r2SCAN run on InPO4 in I-4 finished: bulk modulus B0 = 17 GPa [experiment: InPO4 (Cmcm): bulk modulus 97 GPa (powder, synchrotron XRD in a diamond anvil cell)]